Calculated properties

- tetragonal Ti<sub>5</sub>Rh<sub>4</sub>Pt (No. 123), (110) face, 4.1 Å film: HSEsol calculated band gap 0.00 eV
- α-tungsten trioxide (No. 130), (101) face, 6.6 Å film: LDA calculated band gap 2.12 eV; vs experiment: bulk WO3 (P21/c): band gap = 2.76 eV
- Ni6Zn2N (Fm-3m), (111) surface, 8.3 Å film: r2SCAN calculated band gap 0.00 eV
- tetragonal Sr<sub>2</sub>Ca (No. 139), (110) face, 14.5 Å film: HSE06 calculated band gap 0.00 eV
- monoclinic Hf<sub>2</sub>Te (No. 12), (100) face, 15.1 Å film: HSE06 calculated band gap 0.00 eV
- tetragonal Rh<sub>4</sub>PtGa<sub>5</sub> (No. 123), (110) face, 6.2 Å film: PBEsol calculated band gap 0.00 eV
- orthorhombic NbPtAu (No. 63), (010) face, 14.9 Å film: r2SCAN calculated band gap 0.00 eV
- tetragonal Ni<sub>3</sub>AgAl<sub>4</sub> (No. 123), (110) face, 10.2 Å film: HSE06 calculated band gap 0.00 eV
- orthorhombic Sc<sub>3</sub>Rh (No. 62), (010) face, 4.2 Å film: HSE12s calculated band gap 0.00 eV; vs experiment: bulk Sc3Rh (phase not stated): band gap = 0 eV (a metal, no gap)
- AgCdInSe3 (Cm), (010) surface, 4.3 Å film: HSE06 calculated band gap 2.36 eV
- Ta6Al7 (R-3m), (10-11) surface, 13.1 Å film: HSE06 calculated band gap 0.00 eV
- tetragonal ZrTiPd<sub>2</sub> (No. 123), (110) face, 13.0 Å film: HSEsol calculated band gap 0.00 eV
- cubic Sr<sub>2</sub>Ca<sub>6</sub>Ir (No. 225): HSE06 calculated band gap 0.00 eV
- rhombohedral AlSnS<sub>2</sub> (No. 166), (11-20) face, 3.5 Å film: HSE06 calculated band gap 0.00 eV
- tetragonal RuNi<sub>2</sub>Al<sub>3</sub> (No. 123), (101) face, 8.4 Å film: HSE06 calculated band gap 0.00 eV
- BaPt<sub>2</sub>Ga<sub>2</sub>, (100) film, about 9 Å thick, with Sn for the outermost Ga: HSE06 calculated band gap 0.00 eV
- tetragonal PtNi<sub>2</sub>Ga (No. 119), (100) face, 7.5 Å film: HSE06 calculated band gap 0.00 eV
- orthorhombic LaAl (No. 63): HSE12s calculated band gap 0.00 eV; vs experiment: band gap = 0 eV (a metal, no gap)
- Sc3CoIn2 (P4/mmm), (110) surface, 4.5 Å film: HSE06 calculated band gap 0.00 eV
- Y2PtAg (P4/mmm), (110) surface, 9.9 Å film: r2SCAN calculated band gap 0.00 eV
- TiNi2 (P63/mmc): r2SCAN+rVV10 calculated band gap 0.00 eV
- YAg<sub>2</sub>In, (110) film, about 10 Å thick, with Au for the outermost Ag: HSEsol calculated band gap 0.00 eV
- trigonal KCaSbI<sub>6</sub> (No. 149): r2SCAN calculated band gap 2.79 eV
- NiSiO3 (C2/c), (001) surface, 4.9 Å film: HSE06 (remark: doubtful: the cells may differ in a second way, such as a distortion that only some of them made, so their differences needn't come from the stated change) calculated band gap 3.04 eV